With r2SCAN+U, we obtain for Mn₂FeF₆ (P4₂/mnm) a maximum local magnetic moment of 4.24 μB, a μ_0M of 0.00 T and a min(E_non-FM) − E_FM of -20 meV per magnetic atom.

Calculations on Nb₄VN₅ (P6₃/mmc) with r²SCAN yield a maximum local magnetic moment of 1.41 μB, a μ_0M of 0.00 T, a spin polarization ratio at the Fermi energy (absolute value) of 0.00 % and a min(E_non-FM) − E_FM of -88 meV per magnetic atom.

With r2SCAN+U, we obtain for LuFe₂O₄ (P2/m) a maximum local magnetic moment of 3.85 μB, a μ_0M of 0.00 T and a min(E_non-FM) − E_FM of -86 meV per magnetic atom. When LuFe2O4 (charge-ordered layered rhombohedral-derived, R-3m) is measured, the saturation moment per atom is 0.4143 μB (magnetisation).

Calculations on BiNi₃O₆ (Pc) with r2SCAN+U+rVV10 (remark: the magnetic order is undecided) yield a maximum local magnetic moment of 1.70 μB, a μ_0M of 0.11 T, a spin polarization ratio at the Fermi energy (absolute value) of 100 % and a min(E_non-FM) − E_FM of -6 meV per magnetic atom.

With r²SCAN, we obtain for Ta₃Cr (Pm-3n) a maximum local magnetic moment of 2.50 μB, a μ_0M of 0.00 T, a spin polarization ratio at the Fermi energy (absolute value) of 0.00 % and a min(E_non-FM) − E_FM of -13 meV per magnetic atom.

With r²SCAN, we obtain for Y₃MgSn₂ (P4₂/mmc) (remark: the magnetic order is undecided) a maximum local magnetic moment of 0.06 μB, a μ_0M of 0.02 T, a spin polarization ratio at the Fermi energy (absolute value) of 34 % and a min(E_non-FM) − E_FM of 0.0 meV per magnetic atom.

Calculations on La3Hf4N3 (P21/m) with r²SCAN (remark: the magnetic order is undecided) yield a maximum local magnetic moment of 0.10 μB, a μ_0M of 0.01 T and a spin polarization ratio at the Fermi energy (absolute value) of 1 %.

Calculations on BaTi₂O₄ (C2) with r2SCAN+U yield a maximum local magnetic moment of 0.62 μB, a μ_0M of 0.10 T and a min(E_non-FM) − E_FM of -8 meV per magnetic atom.

Calculations on LaMn₂Si₂ (I4/mmm) with r²SCAN yield a maximum local magnetic moment of 3.53 μB, a μ_0M of 0.00 T, a spin polarization ratio at the Fermi energy (absolute value) of 0.00 % and a min(E_non-FM) − E_FM of -127 meV per magnetic atom. Experimentally, it has an ordered moment of 2.4 μB (for Mn, 2 K, neutron diffraction) and a saturation moment per atom of 0.616 μB (ThCr2Si2 type, powder, 4.2 K, at 20 kOe, Faraday method).

Calculations on ZnFeAuSe₃ (Cm) with r2SCAN+rVV10 yield a maximum local magnetic moment of 3.31 μB, a μ_0M of 0.00 T and a min(E_non-FM) − E_FM of -323 meV per magnetic atom.

Calculations on marcasite lithium superoxide with r2SCAN+rVV10 yield a maximum local magnetic moment of 0.27 μB, a μ_0M of 0.00 T and a min(E_non-FM) − E_FM of -21 meV per magnetic atom.

Calculations on ReCoCu₂AuGe (Pmma) with r²SCAN (remark: the magnetic order is undecided) yield a maximum local magnetic moment of 1.86 μB, a μ_0M of 0.16 T, a spin polarization ratio at the Fermi energy (absolute value) of 14 % and a min(E_non-FM) − E_FM of 0.0 meV per magnetic atom.